Calculated properties

GeSiC2 in R3m, rhombohedral, -1.2% (11-20) biaxial strain by HSE06@PBE => calculated minimum direct band gap 2.863 eV
CaIn2 intermetallic in P6_3/mmc, hexagonal by DFT (LDA) => heat of formation -0.56 eV/atom
zincite (ZnO), 8 GPa by DFT-PBEsol => shear modulus (VRH average) 32.28 GPa, aggregate Young's modulus Y (VRH) 91.43 GPa, second-order elastic constant C11 227.0 GPa, second-order elastic constant C12 166.1 GPa, second-order elastic constant C13 152.4 GPa [experiment: ZnO (P63mc) at ambient pressure: Young's modulus 125 GPa (ceramic, approximate, extrapolated to zero porosity, ultrasonic velocity), C11 209.7 GPa (single crystal), C12 117.7 GPa (300 K); ZnO (hexagonal, P63mc) at ambient pressure: shear modulus 45 GPa (293 K, polycrystal average from single-crystal data); ZnO (zincite, P63mc) at ambient pressure: C13 105.1 GPa (single crystal, 298 K)]
C15 Laves phase TaV2, ε_biax = +3% in the (001) plane, all other strains zero by DFT-PBEsol => average nearest-neighbor distance 2.667 angstrom, shortest V–neighbor distance in the first coordination shell 2.531 angstrom, longest V bond length in the first coordination shell 2.568 angstrom
InAlP2 (indium aluminum phosphide) in P-4m2, tetragonal by DFT-PBEsol => lowest zone-center optical phonon frequency (negative if imaginary) 58.08 cm-1, average lattice thermal conductivity at 300 K 25.09 W/(m·K), κ_ph(300 K) perpendicular to the c axis 29.61 W/(m·K), κ_L along the c axis at 300 K 16.06 W/(m·K), average κ_L at 300 K (isotopically pure) 25.14 W/(m·K)
TaSb2 (tantalum antimonide) in I4/mcm, tetragonal by PW91 => DOS near E_F (about ±0.2 eV) 0.605 states/eV per atom
diamond (C), +0.8% [001] uniaxial strain by GFN1-xTB (tight binding) => hole eff. mass (directional harmonic avg.) 0.425 m_0, strain-induced change in total energy 1.066 meV per atom, stress along the uniaxial loading direction (positive for tension) 7.690 GPa [experiment: unstrained C (diamond, Fd-3m): hole mass 0.75 m_e (298 K)]
BN in F-43m, -4.5% biaxial strain in the (001) plane by DFT-PBEsol => shear modulus (VRH average) 431.8 GPa, aggregate Young's modulus Y (VRH) 1004 GPa, strain-induced change in total energy 72.89 meV per atom, average in-plane stress (σ_xx + σ_yy)/2 (tensile > 0) -47.35 GPa, Poisson's ratio (Voigt–Reuss–Hill average) 0.163 [experiment: BN (F-43m): Poisson's ratio 0.12 (single crystal, dense-aggregate value from single-crystal elastic constants); unstrained BN (cubic, F-43m): shear modulus 409 GPa (isotropic average), Young's modulus 890 GPa (polycrystal, sintered single-phase compact)]